{"formula": "ordered Mg0.6Zn0.4O", "case": "(100)-cut slab, ~13 Å thick ({211} of the parent cubic lattice), outermost Zn replaced by Cu", "xc": "PBEsol", "magnetic moment [μB/atom]": 0.07}
{"formula": "RuCo5", "sg": "P2/m, #10", "case": "(001)-oriented surface, thickness t = 18.6 Å", "xc": "PBE", "magnetic moment [μB/atom]": 1.51}
{"formula": "FeCoB2", "sg": "Pmn21", "xc": "PBE", "magnetic moment [μB/atom]": 0.28}
{"formula": "FeRh", "case": "(110)-cut slab, thickness of about 10 Å, with substitution of the outermost Fe by Mn", "xc": "PBE", "magnetic moment [μB/atom]": 2.18}
{"formula": "Fe3Co2Pd", "sg": "Cmmm, #65", "xc": "PBE", "magnetic moment [μB/atom]": 2.09}
{"formula": "Pd2Ni3", "sg": "C2/m, #12", "xc": "PBE", "magnetic moment [μB/atom]": 0.56}
{"formula": "MnS", "sg": "Fm-3m, #225", "case": "(001)-oriented surface, thickness t = 12.4 Å", "xc": "LDA", "remark": "not the ground state", "magnetic moment [μB/atom]": 1.89}
{"formula": "CaMnSi", "sg": "P4/nmm, #129", "xc": "LDA", "magnetic moment [μB/atom]": 0.54}
{"formula": "half-Heusler NiMnSb", "sg": "F-43m", "case": "(110) surface, 6.3 Å film", "xc": "PBE", "magnetic moment [μB/atom]": 1.34}
{"formula": "Li2CoTiO4", "sg": "C2/m, #12", "xc": "r2SCAN", "magnetic moment [μB/atom]": 0.38}
{"formula": "Na3MnCAsO7", "sg": "P21/m, #11", "xc": "optB86b-vdW", "magnetic moment [μB/atom]": 0.38}
{"formula": "EuSrO2", "sg": "P4/mmm, #123", "case": "(110)-oriented surface, thickness t = 5.1 Å", "xc": "r2SCAN", "magnetic moment [μB/atom]": 1.75}
{"formula": "Heusler Ni2MnSn", "sg": "Fm-3m, #225", "case": "(110)-oriented surface, thickness t = 8.4 Å", "xc": "PBE", "magnetic moment [μB/atom]": 1.09}
{"formula": "CoAuIn2", "sg": "Cmmm, #65", "xc": "WC", "remark": "doubtful", "magnetic moment [μB/atom]": 0.22}
{"formula": "CdCl2-type NiCl2", "sg": "R-3m, #166", "case": "atomically thin sheet, 1 ML", "xc": "PBE+D2", "magnetic moment [μB/atom]": 0.67}
{"formula": "FeB", "sg": "Pnma, #62", "case": "(001)-oriented surface, thickness t = 4.0 Å", "xc": "LDA", "magnetic moment [μB/atom]": 0.94}
{"formula": "Cu2SeSO8", "sg": "Amm2, #38", "xc": "LDA", "magnetic moment [μB/atom]": 0.12}
{"formula": "CeCu2SiGe", "sg": "I4mm", "xc": "PBEsol", "magnetic moment [μB/atom]": 0.09}
{"formula": "Co", "sg": "Fm-3m", "case": "(001) surface, 5.3 Å film", "xc": "PBE", "magnetic moment [μB/atom]": 1.80}
{"formula": "spinel Fe2GaO4", "experiment": "saturation moment per atom 0.679 μB (spinel, quenched)", "xc": "PBE+U", "magnetic moment [μB/atom]": 1.29}
{"formula": "Cu3Au-type VPt3", "experiment": "saturation moment per atom 0.0253 μB (Cu3Au type, atomically ordered)", "xc": "BLYP", "magnetic moment [μB/atom]": 0.33}
{"formula": "TiAu2", "sg": "I4/mmm, #139", "case": "(001)-oriented surface, thickness t = 8.5 Å", "xc": "PBE", "magnetic moment [μB/atom]": 0.21}
{"formula": "CoFe", "sg": "Cmmm, #65", "experiment": "Fe0.5Co0.5 (Pm-3m): saturation moment per atom 2.42 μB (magnetization)", "xc": "LDA", "magnetic moment [μB/atom]": 2.19}
{"formula": "FeAlGaF9", "sg": "P3m1, #156", "xc": "PBE", "magnetic moment [μB/atom]": 0.42}
{"formula": "Zr2NbMn8Al", "sg": "P3m1, #156", "xc": "r2SCAN", "remark": "doubtful", "magnetic moment [μB/atom]": 0.65}
{"formula": "NiGa2Se4", "sg": "I-42m, #121", "xc": "PBE", "magnetic moment [μB/atom]": 0.27}
{"formula": "MoFe2B4", "sg": "Immm, #71", "xc": "r2SCAN", "magnetic moment [μB/atom]": 0.28}
{"formula": "Ti5CoIn2N2", "sg": "I4/mmm, #139", "xc": "PBEsol", "remark": "not the ground state", "magnetic moment [μB/atom]": 0.11}
{"formula": "Mn2IrGe", "sg": "F-43m, #216", "case": "(110)-oriented surface, thickness t = 4.1 Å", "xc": "PBEsol", "magnetic moment [μB/atom]": 1.97}
{"formula": "Mn3Ge", "sg": "Pm-3m, #221", "case": "(111)-oriented surface, thickness t = 6.2 Å", "xc": "PBE", "magnetic moment [μB/atom]": 1.39}
{"formula": "RhCo", "sg": "Amm2, #38", "xc": "PBE", "magnetic moment [μB/atom]": 1.04}
{"formula": "Cs2MnF6", "sg": "Fm-3m, #225", "xc": "HSE06", "magnetic moment [μB/atom]": 0.33}